periclase (MgO), -1.5% biaxial strain in the (111) plane by DFT-LDA => volume 8.8 Å³/atom [expt.: unstrained MgO (Fm-3m): volume 9.34 Å³/atom (296 K, diffraction)]
GeBiSbTe4, sheet, +1% biaxial strain in its plane by GGA-PBE (remark: doubtful) => electron affinity 4.33 eV
anatase-type ZrO<sub>2</sub>, -1.5% uniaxial strain along [001] by r²SCAN => energy relative to the unstrained cell 1.553 meV/atom, uniaxial stress, positive in tension -2.059 GPa
monoclinic Ba<sub>4</sub>Zn<sub>2</sub>AsPBi<sub>2</sub> (Cm, #8), +3% biaxial strain in the (001) plane by GGA-PBE => volume 35.7 Å³/atom
trigonal Ga<sub>4</sub>Al<sub>4</sub>P<sub>7</sub>As (P3m1, #156), -1% uniaxial strain along [0001] by PBE+D3 => electron effective mass 0.19 m_e
tetragonal Rb<sub>2</sub>Hf<sub>2</sub>O<sub>5</sub> (P4/mmm, #123) by DFT-LDA => theoretical band gap 1.75 eV
cubic double perovskite Sr<sub>2</sub>ZnMoO<sub>6</sub> by GGA-PBEsol => formation energy -2.43 eV/atom
rhombohedral Pb<sub>5</sub>SSe<sub>4</sub> (R3m, #160) by AM05 (remark: doubtful: it includes the strain energy of another functional's geometry) => formation energy -0.35 eV/atom
tetragonal CaIn<sub>2</sub>Si<sub>2</sub> (P4mm, #99), +2% biaxial strain in the (001) plane by GGA-PBEsol => strain normal to the (001) plane -1.239 %
tetragonal InGa<sub>2</sub>Bi<sub>3</sub> (I-4m2, #119), +2% biaxial strain in the (001) plane by GGA-PBE => volume 36.3 Å³/atom
rhombohedral ScInO<sub>3</sub> (R3c, #161), at 3 GPa by HSE => theoretical band gap 4.53 eV
marcasite-type RuAs<sub>2</sub> by rev-vdW-DF2 (remark: doubtful: it includes the strain energy of another functional's geometry) => formation energy -0.33 eV/atom
LiSbF2Br2 (Pmn21) by PBE+D3(BJ) => electron effective mass 0.89 m_e
orthorhombic HfTa<sub>2</sub>Si<sub>6</sub> (C222, #21), +2.4% biaxial strain in the (010) plane by GGA-PBE => lattice constant a 4.985 Å, lattice constant b 8.309 Å, lattice constant c 6.838 Å, density 8.312 g/cm³, mean distance to the nearest neighbour 2.635 Å, shortest distance from Si to its first shell of neighbours 2.593 Å
hexagonal WSiC<sub>2</sub> (P6<sub>3</sub>mc, #186) by GGA-PBE (remark: without LO-TO splitting) => highest zone-center phonon 760 cm-1
trigonal PbAl<sub>2</sub>TiO<sub>6</sub> (P-3m1, #164) by WC => theoretical band gap 0.00 eV